Computed values

Q: What does HSE06, Reuss's bound, as under hydrostatic pressure give for NiSO4·H2O (C2/c, no. 15)?
A: The bulk elastic modulus is 59 GPa.
Experiment gives it a bulk modulus of 60 GPa (monoclinic kieserite type (alpha), high-pressure crystallography).

Q: What does HSEsol give for hexagonal hafnium diboride?
A: The bulk elastic modulus is 270 GPa.
In experiments on HfB2 (P6/mmm), the bulk modulus is 210 GPa (298 K, derived from measured Young's and shear moduli; common value for TiB2, ZrB2 and HfB2).

Task: estimate the LDA, Reuss's bound, as under hydrostatic pressure result for gray arsenic (R-3m, no. 166).
Answer: bulk elastic modulus 56 GPa
In experiments on As (R-3m), the bulk modulus is 63.1 GPa (298 K).

Q: What does revTPSS, Reuss's bound, as under hydrostatic pressure give for PbAlO(BO3) (Pnma)?
A: The bulk elastic modulus is 68 GPa.

Task: estimate the B3LYP result for chalcopyrite zinc silicon diphosphide.
Answer: bulk elastic modulus 83 GPa
Experimentally, it has a bulk modulus of 97.5 GPa (powder).

Q: What does GGA-PBE give for LiCaAlF6 (lithium calcium hexafluoroaluminate) (P-31c, no. 163)?
A: The bulk elastic modulus is 66 GPa.

Task: estimate the OFR2 result for sphalerite-type cadmium(II) selenide.
Answer: bulk elastic modulus 53 GPa
Experiment gives CdSe (P63mc) a bulk modulus of 53 GPa.

Task: estimate the AM05 result for TbB4 (terbium tetraboride) (P4/mbm, no. 127).
Answer: bulk elastic modulus 188 GPa
Experimentally, it has a bulk modulus of 176.1 GPa (powder, 295 K, diamond-cell XRD to 10 GPa).